Computed values

HSEsol gives KNa2Sb (P-3m1) a calculated VBM–CBM gap of 1.0 eV. In experiments on KNa2Sb (Fm-3m), the band gap is 1.0 eV.
r2SCAN predicts that tetragonal CrSnSe$_{2}$ (I4/mmm) has a calculated VBM–CBM gap of 0.0 eV.
r2SCAN+U gives tetragonal Fe$_{2}$O(PO$_{4}$) (P4$_{1}$22) a calculated VBM–CBM gap of 0.2 eV.
r2SCAN predicts that monoclinic Ni$_{3}$AlSn (P2/m) has a calculated VBM–CBM gap of 0.0 eV.
r2SCAN predicts that monoclinic K$_{3}$Cu$_{2}$Cl$_{9}$ (C2/c) has a calculated VBM–CBM gap of 0.7 eV.
r2SCAN gives cubic ZrGe$_{3}$ (Pm$\bar{3}$m) a calculated VBM–CBM gap of 0.0 eV.
HSE06 gives tetragonal Be$_{4}$HgZnP$_{4}$ (P$\bar{4}$m2) a calculated VBM–CBM gap of 0.4 eV.
r2SCAN predicts that Al2Si (P3) has a calculated VBM–CBM gap of 0.0 eV.
r2SCAN gives Mg4TaN4 (C2/m) a calculated VBM–CBM gap of 0.0 eV.
r2SCAN predicts that hexagonal ScGaO$_{3}$ (P6$_{3}$/mmc) (spin-restricted) has a calculated VBM–CBM gap of 3.5 eV.
r2SCAN predicts that monoclinic LaMn$_{4}$C$_{4}$ (Cm) has a calculated VBM–CBM gap of 0.0 eV.
G0W0 with spin-orbit coupling gives LaAsS (Pnma) a calculated VBM–CBM gap of 0.7 eV.
r2SCAN predicts that triclinic CuBS$_{2}$ (P$\bar{1}$) has a calculated VBM–CBM gap of 1.2 eV. Measurements on CuBS2 (I-42d) find an optical gap of 3.61 eV (at an unstated temperature, by diffuse reflectance, on a powder).
r2SCAN predicts that tetragonal RaMn$_{2}$N$_{2}$ (I$\bar{4}$m2) has a calculated VBM–CBM gap of 0.0 eV.
r2SCAN predicts that Ca4HfAs4 (R3) has a calculated VBM–CBM gap of 1.1 eV.
r2SCAN predicts that monoclinic Sr$_{2}$La$_{2}$O$_{5}$ (P2$_{1}$/m) has a calculated VBM–CBM gap of 3.6 eV.
r2SCANh predicts that beta-In$_{2}$S$_{3}$ has a calculated VBM–CBM gap of 2.0 eV. Experiment gives In2S3 (I41/amd) a band gap of 2.0 eV (β).
r2SCAN gives AlRuVO5 (P21/c) a calculated VBM–CBM gap of 0.4 eV.
r2SCAN+U gives monoclinic NiAl$_{3}$O$_{5}$ (P2/m) a calculated VBM–CBM gap of 1.7 eV.
HSE06 gives rhombohedral SiP$_{2}$O$_{7}$ (R$\bar{3}$) a calculated VBM–CBM gap of 8.2 eV.
HSE06 gives rhombohedral BaCa$_{2}$MnPHF$_{4}$ (R$\bar{3}$m) a calculated VBM–CBM gap of 1.6 eV.
HSE06+D3 predicts that triclinic C$_{20}$H$_{18}$O$_{2}$N$_{4}$ (P$\bar{1}$) has a calculated VBM–CBM gap of 1.3 eV.
r2SCAN predicts that ScAlO3 perovskite (Pnma) has a calculated VBM–CBM gap of 3.4 eV.
HSE06 gives triclinic K$_{3}$NaAg$_{4}$(NO$_{3}$)$_{4}$F$_{4}$ (P1) a calculated VBM–CBM gap of 4.0 eV.